{"compound": "Al4AsSb3", "space_group": "I-42m", "system": "neutral As-on-Al antisite (site 2 of 2), 32-atom cell", "method": "r²SCAN", "computed width of the largest electronic gap close to EF [eV]": 0.314, "computed highest occupied to lowest unoccupied eigenvalue gap [eV]": 0.314}
{"compound": "Na3TaS4", "space_group": "I-42m", "system": "Cd substituting for Na (site 1 of 2), 1 in 15", "method": "HSE", "computed width of the largest electronic gap close to EF [eV]": 2.690, "total magnetization of the cell [μ_B]": 1, "highest spin moment of any atom [μ_B]": 0.174}
{"compound": "ordered HfS1.6Se0.4", "space_group": "P3m1, trigonal", "system": "substitutional As impurity at the S site (site 6 of 8), substitution level 1/24", "method": "HSE06+D3(BJ)", "computed width of the largest electronic gap close to EF [eV]": 0.606, "computed highest occupied to lowest unoccupied eigenvalue gap [eV]": 0.000, "experiment": "undoped HfS1.6Se0.4 (alloy, P-3m1): band gap = 1.73 eV (300 K, optical absorption edge)"}
{"compound": "lithium chromate", "space_group": "R-3, rhombohedral", "system": "substitutional F impurity at the O site (site 3 of 4), substitution level 1/24", "method": "PBEsol+U", "remark": "doubtful", "computed width of the largest electronic gap close to EF [eV]": 1.687}
{"compound": "strontium metasilicate", "space_group": "Pm-3m, cubic", "system": "substitutional Mo impurity at the Si site, substitution level 1/8", "method": "mBEEF", "computed width of the largest electronic gap close to EF [eV]": 1.703, "computed highest occupied to lowest unoccupied eigenvalue gap [eV]": 0.000}
{"compound": "ferric phosphate", "space_group": "C2221, orthorhombic", "system": "substitutional Co impurity at the Fe site, substitution level 1/4", "method": "DD-RSH-CAM", "remark": "not the ground state", "computed width of the largest electronic gap close to EF [eV]": 6.486, "computed highest occupied to lowest unoccupied eigenvalue gap [eV]": 6.486, "total magnetization of the cell [μ_B]": 19, "highest spin moment of any atom [μ_B]": 4.319}
{"compound": "ilmenite-type ZnSnO3", "space_group": "R-3", "system": "Cd substituting for Sn, 25% Cd", "method": "GW (G₀W₀@r2SCAN)", "computed width of the largest electronic gap close to EF [eV]": 1.429, "computed highest occupied to lowest unoccupied eigenvalue gap [eV]": 0.922, "experiment": "undoped ZnSnO3 (R-3): band gap = 3.7 eV (powder, optical absorption)"}
{"compound": "ordered Mg0.25Cd0.75Se", "space_group": "P-43m, cubic", "system": "substitutional As impurity at the Se site, substitution level 1/16", "method": "LDA", "computed width of the largest electronic gap close to EF [eV]": 0.648, "computed highest occupied to lowest unoccupied eigenvalue gap [eV]": 0.000}
{"compound": "KAlS2", "space_group": "C2, monoclinic", "system": "neutral S vacancy (4-fold site), calculated in a cell of 32 atoms", "method": "B1WC", "computed width of the largest electronic gap close to EF [eV]": 3.512, "computed highest occupied to lowest unoccupied eigenvalue gap [eV]": 3.512}
{"compound": "RbNaCuP", "space_group": "P21/m, monoclinic", "system": "neutral antisite Rb on the Na sublattice, calculated in a cell of 32 atoms", "method": "r²SCAN", "computed width of the largest electronic gap close to EF [eV]": 1.042, "computed highest occupied to lowest unoccupied eigenvalue gap [eV]": 1.042}
{"compound": "CsRbMgSn", "space_group": "Amm2, orthorhombic", "method": "DD-r2SCANH", "computed width of the largest electronic gap close to EF [eV]": 0.828, "computed highest occupied to lowest unoccupied eigenvalue gap [eV]": 0.828}
{"compound": "Pb2Sn8Se5Te5", "space_group": "P1, triclinic", "system": "neutral Te vacancy (site 3 of 5), calculated in a cell of 40 atoms", "method": "r2SCAN+rVV10", "computed width of the largest electronic gap close to EF [eV]": 0.230, "computed highest occupied to lowest unoccupied eigenvalue gap [eV]": 0.230}
{"compound": "Ga6PAs5", "space_group": "P31m, trigonal", "method": "LDA", "computed width of the largest electronic gap close to EF [eV]": 0.439, "computed highest occupied to lowest unoccupied eigenvalue gap [eV]": 0.439}
{"compound": "SrAsH", "space_group": "R3m, rhombohedral", "system": "neutral H vacancy, calculated in a cell of 48 atoms", "method": "r2SCANh", "computed width of the largest electronic gap close to EF [eV]": 1.000, "total magnetization of the cell [μ_B]": 1, "highest spin moment of any atom [μ_B]": 0.105}
{"compound": "Pb4CdS5", "space_group": "Immm, orthorhombic", "system": "neutral antisite Pb on the S sublattice (site 1 of 3), calculated in a cell of 30 atoms", "method": "GGA-PBEsol", "computed width of the largest electronic gap close to EF [eV]": 0.263, "computed highest occupied to lowest unoccupied eigenvalue gap [eV]": 0.000}
{"compound": "silver orthotellurate", "space_group": "R-3, rhombohedral", "method": "HSE", "computed width of the largest electronic gap close to EF [eV]": 1.206, "computed highest occupied to lowest unoccupied eigenvalue gap [eV]": 1.206}
{"compound": "GeS2O8", "space_group": "C2/m, monoclinic", "method": "DD-RSH-CAM", "computed width of the largest electronic gap close to EF [eV]": 8.917, "computed highest occupied to lowest unoccupied eigenvalue gap [eV]": 8.917}
{"compound": "Mg3ZnO4", "space_group": "P4/nmm", "system": "F substituting for O (site 1 of 4), 12.5% F", "method": "vdW-DF3-opt2", "computed width of the largest electronic gap close to EF [eV]": 1.055, "computed highest occupied to lowest unoccupied eigenvalue gap [eV]": 0.000}
{"compound": "Sn2BiSb3Te8", "space_group": "Cm, monoclinic", "method": "LDA", "computed width of the largest electronic gap close to EF [eV]": 0.265, "computed highest occupied to lowest unoccupied eigenvalue gap [eV]": 0.265}
{"compound": "ScAgTe2", "space_group": "P2/m, monoclinic", "system": "neutral Sc vacancy (site 1 of 2), calculated in a cell of 32 atoms", "method": "HSE", "computed width of the largest electronic gap close to EF [eV]": 0.909, "computed highest occupied to lowest unoccupied eigenvalue gap [eV]": 0.000}
{"compound": "copper metasilicate", "space_group": "Pmma, orthorhombic", "system": "substitutional Ge impurity at the Cu site, substitution level 1/6", "method": "r2SCAN+D3(BJ)", "remark": "not the ground state", "computed width of the largest electronic gap close to EF [eV]": 1.869, "computed highest occupied to lowest unoccupied eigenvalue gap [eV]": 1.288, "experiment": "undoped CuSiO3 (dehydrated dioptase, R-3): band gap = 3.52 eV (powder, 300 K, UV-VIS reflectance)"}
{"compound": "Ba2BiTaO6", "space_group": "R-3, rhombohedral", "system": "substitutional Pt impurity at the Bi site, substitution level 1/4", "method": "HLE16", "computed width of the largest electronic gap close to EF [eV]": 1.582, "computed highest occupied to lowest unoccupied eigenvalue gap [eV]": 0.000, "experiment": "Ba2BiTaO6 (R-3): band gap = 3.2 eV (film, 40 nm, optical absorption)"}
{"compound": "InGaAl2P4", "space_group": "I-42m, tetragonal", "system": "substitutional Sn impurity at the Al site, substitution level 1/16", "method": "LDA", "computed width of the largest electronic gap close to EF [eV]": 1.523, "computed highest occupied to lowest unoccupied eigenvalue gap [eV]": 0.000}
{"compound": "Na3Ba3SbBi2", "space_group": "P31m, trigonal", "system": "substitutional Rb impurity at the Ba site, substitution level 1/9", "method": "r2SCAN+rVV10", "computed width of the largest electronic gap close to EF [eV]": 1.154, "computed highest occupied to lowest unoccupied eigenvalue gap [eV]": 0.000}
{"compound": "InSbSeTe2", "system": "neutral Se vacancy in a sheet, 35-atom cell", "method": "PBEsol+D3", "computed width of the largest electronic gap close to EF [eV]": 0.536, "computed highest occupied to lowest unoccupied eigenvalue gap [eV]": 0.536}
{"compound": "Si3Ge2Sn", "space_group": "Cm, monoclinic", "system": "substitutional P impurity at the Ge site (next to 1 Ge, 1 Si and 2 Sn), substitution level 1/12", "method": "HSE", "computed width of the largest electronic gap close to EF [eV]": 0.729, "computed highest occupied to lowest unoccupied eigenvalue gap [eV]": 0.000}
{"compound": "2H-barium nickelate", "space_group": "P63/mmc, hexagonal", "method": "PBEsol+U", "computed width of the largest electronic gap close to EF [eV]": 1.444, "computed highest occupied to lowest unoccupied eigenvalue gap [eV]": 1.444}
{"compound": "Mg2Cd3S2Se3", "space_group": "Cm", "system": "Cu substituting for Mg (next to 1 S and 3 Se), 1 in 6", "method": "GGA-PBEsol", "remark": "doubtful: it relaxed to a cell whose proportions differ from the given one's by over 8%", "computed width of the largest electronic gap close to EF [eV]": 0.950, "computed highest occupied to lowest unoccupied eigenvalue gap [eV]": 0.000}
{"compound": "Ti3Si5C8", "space_group": "Pm", "system": "Al substituting for Si (site 4 of 5), 1 in 10", "method": "B3LYP", "computed width of the largest electronic gap close to EF [eV]": 1.304, "computed highest occupied to lowest unoccupied eigenvalue gap [eV]": 0.529, "total magnetization of the cell [μ_B]": 1, "highest spin moment of any atom [μ_B]": 0.262}
{"compound": "Mg4TiSiO8", "space_group": "C2/m", "system": "Bi substituting for Si, 1 in 4", "method": "HSE", "computed width of the largest electronic gap close to EF [eV]": 1.630, "computed highest occupied to lowest unoccupied eigenvalue gap [eV]": 1.137, "total magnetization of the cell [μ_B]": 1, "highest spin moment of any atom [μ_B]": 0.218}
{"compound": "pyroxene-type BiGaO3", "method": "r2SCAN+rVV10", "computed width of the largest electronic gap close to EF [eV]": 2.305, "computed highest occupied to lowest unoccupied eigenvalue gap [eV]": 2.305}
{"compound": "In3P2As", "space_group": "P63mc, hexagonal", "system": "neutral P vacancy (site 1 of 2), calculated in a cell of 36 atoms", "method": "HSE", "remark": "doubtful: the moment doesn't fit the electron count, so bands are partly filled on this k-mesh", "computed width of the largest electronic gap close to EF [eV]": 0.527, "computed highest occupied to lowest unoccupied eigenvalue gap [eV]": 0.000, "total magnetization of the cell [μ_B]": 0.500, "highest spin moment of any atom [μ_B]": 0.059}